DFT results

crystal & space group & system & method & theoretical energy gap [eV] & experimental value \\
\hline
LiCaF₃ & Cmcm & - & GGA-PBE & 6.65 & - \\
In₂GaAlS₆ & P6̄m2 & - & HSE06@PBE & 1.27 & - \\
L21 MnFe₂Si & - & ε_[111] = -1%, uniaxial & GGA-PBE & 0.00 & - \\
Ni₆GaSn & P6̄m2 & biaxial ε∥ = +1.2%, (0001) plane & GGA-PBE & 0.00 & - \\
NbWCo₆ & P6̄m2 & biaxial ε∥ = +2.4%, (0001) plane & GGA-PBEsol & 0.00 & - \\
Ga₂TeSe & P3̄m1 & ε_[0001] = -3.6%, uniaxial & HSE06 hybrid DFT & 0.82 & GaTe0.5Se0.5 (alloy, monoclinic, C2/m): band gap = 1.8 eV (nanostructure, photoluminescence) \\
Pd3Ni4 & R3m & spins ferromagnetic & DFT-LDA & 0.00 & - \\
CuAu-ordered GaAlAs2 & P-4m2 & -3% uniaxial strain along [100] & r2SCAN+D4 & 1.19 & - \\
In3GaP3As & Pmm2 & +2.4% biaxial strain in the (001) plane, other dimensions held & PBE+D3(BJ) & 0.22 & - \\
InCoAu₂Sn₂ & Immm & - & DFT-LDA & 0.00 & - \\
Cs₃YBr₆ & Fm3̄m & - & PBE0 & 5.95 & - \\
GeSiO₄ & Fmmm & - & GGA-PBE & 3.52 & - \\
In4AlAs5 & I-4m2 & - & HSE06 hybrid DFT & 0.86 & - \\
Li₇NbO₆ & R3 & biaxial ε∥ = +3%, (101̄0) plane & HSE06@PBE & 5.78 & - \\
Zn₆GaBi & R3̄m & fixed Cd₆GaBi cell & rev-vdW-DF2 & 0.00 & - \\
Ba₂ZrSnO₆ & P4/mmm & - & PBE0@PBE & 4.24 & BaZr0.5Sn0.5O3 (alloy, Pm-3m): band gap = 4.2 eV (UV-vis diffuse reflectance at room temperature) \\
MoSeS & P3̄m1 & +1.6% biaxial strain parallel to (0001), zero out-of-plane strain & LDA (VWN) & 0.29 & MoSeS (P3m1): band gap = 1.96 eV (film, 1 layer, 13 K, scanning tunnelling spectroscopy) \\
Sn2Ge2SSe3 & Pm & at 2 GPa & PBEsol0 & 1.45 & - \\
Li₂PbNAs & P4/mmm & - & DFT-LDA & 0.00 & - \\
rhombohedral Al4C3 & R-3m & +4.5% biaxial strain in the (0001) plane & GGA-PBEsol & 1.08 & unstrained Al4C3 (R-3m): band gap = 2.0 eV (approximate value) \\
SnC₆ & P6/mmm & - & PBEsol+D3(BJ) & 0.00 & - \\
cubic Cs₃Sb & - & - & GW (G0W0 from PBEsol) & 1.68 & band gap = 1.6 eV (DO3) \\
NbSeS & - & 2D slab & GGA-PBEsol & 0.00 & - \\
Zn5STe4 & R3m & - & PBEsol0 & 2.07 & - \\